First-principles data

formula; symmetry; system; functional; remark; volume [Å³/atom]; experiment
SrPbO₂; Pmmn, No. 59; -; MACE-MPA-0 (machine-learned potential); doubtful: it relaxed to a cell whose proportions differ from the given one's by over 8%; 23.5; -
TaTi₂Si₃C₆; P3m1, No. 156; -; rMS-RPBEl; -; 12.0; -
RbScO₂; P6₃/mmc, No. 194; at 3 GPa; r2SCAN+D3(BJ); -; 14.1; RbScO2 (P63/mmc) at ambient pressure: volume 14.63 Å³/atom (diffraction)
SrCaCu₂As₂; P3̄m1, No. 164; -; DFT-HSE06; -; 21.3; -
Ni5InTe; P4/mmm; -; DFT-r2SCAN; -; 14.0; -
In₃GaP₃As; R3m, No. 160; -; DFT-r2SCAN; -; 25.0; -
TaAs; P6̄2m, No. 189; -; DFT-HSE06; -; 19.7; -
Ge9C; R3m; +0.8% uniaxial strain along [0001]; DFT-r2SCAN; -; 20.8; -
LaCr2SiGeC; P4mm; -; DFT-PBEsol; -; 14.4; -
CaPtPb₂O₆; Cmmm, No. 65; +4.5% uniaxial strain along [100]; DFT-r2SCAN; -; 14.4; -
W₃Ru; Pm3̄n, No. 223; -; HSEsol+SOC; -; 15.1; -
Rh₃PtAl₄; Pmmm, No. 47; at 1.5 GPa; BEEF-vdW; -; 13.8; -